In5GaN5Sb (space group P3m1) by RPBE => mean density of states in a window of roughly ±0.4 eV centred on EF 0.153 states/eV per atom
wurtzite HgS (space group P63mc) by Stillinger-Weber (force field) => elastic stiffness coefficient c44 21.88 GPa, Poisson's ratio νH in the Hill approximation 0.342, longitudinal sound velocity vl (polycrystalline) 3.623 km s⁻¹, isotropic aggregate VS 1.776 km s⁻¹, Debye temperature from elastic constants 202.7 K [observed: HgS (cinnabar, P3121): longitudinal speed of sound 2.4 km/s, transverse speed of sound 1.27 km/s; HgS (phase not stated): Debye temperature 152 K (calorimetric, extrapolated to 0 K)]
KCrAs2O7 (space group C2) by revTPSS => net spin moment 0.27 μB per atom
CsAgO (space group I4/mmm), initial structure: I-4m2 by GGA-PBEsol => volumetric mass density 5.406 g/cm^3, mean nearest-neighbour distance 2.338 Å, lattice parameter a 10.13 Å, cell length c 6.146 Å, shortest Ag nearest-neighbor distance 2.035 Å [observed: a = 10.243, c = 6.168 Å (diffraction); CsAgO (KAgO type, I-4): density 5.1 g/cm³ (directly measured density)]
HfTa2TiSi4 (space group Pmmm), at 5 gigapascals by PET-OMat-S (machine-learned potential) => mean atomic volume 15.5 Å^3/atom
NbNiAl2 (space group I-4m2), under biaxial strain of +1.5% in the (001) plane by MACE-MPA-0 (machine-learned potential) (remark: without LO-TO splitting) => ω_max(Γ) 329 1/cm
YGaAs2 (space group P3m1), at 4 gigapascals by vdW-DF-C09 => computed energy gap 0.52 eV
ZrCr2MoN4 (space group P-3m1), P3m1 order with 25% unlike pairs by GGA-PBEsol (remark: doubtful: the run may have ended in a false, metastable or unconverged electronic or spin state) => mean density of states in a window of roughly ±0.4 eV centred on EF 0.615 states/eV per atom, energy measured from that of the P3m1 ordering with an unlike-pair fraction of 12% 13.93 meV per atom
3R-MoSSe (space group R3m) by GFN1-xTB (tight binding) (remark: doubtful: it relaxed to a cell whose proportions differ from the given one's by over 8%) => hole effective mass (harmonic mean over directions) 1.193 m_0
CaFeTaO5 (space group C2/c) by PBE+U => maximum site-projected spin moment 4.210 μ_B
Ge2SnSiO8 (space group P1), under biaxial strain of -1.5% in the (001) plane by HSE06@PBE => computed minimum direct band gap 5.214 eV
simple cubic Bi by GGA-PBE (remark: doubtful) => average electron speed at the Fermi level 15.87 10⁵ m/s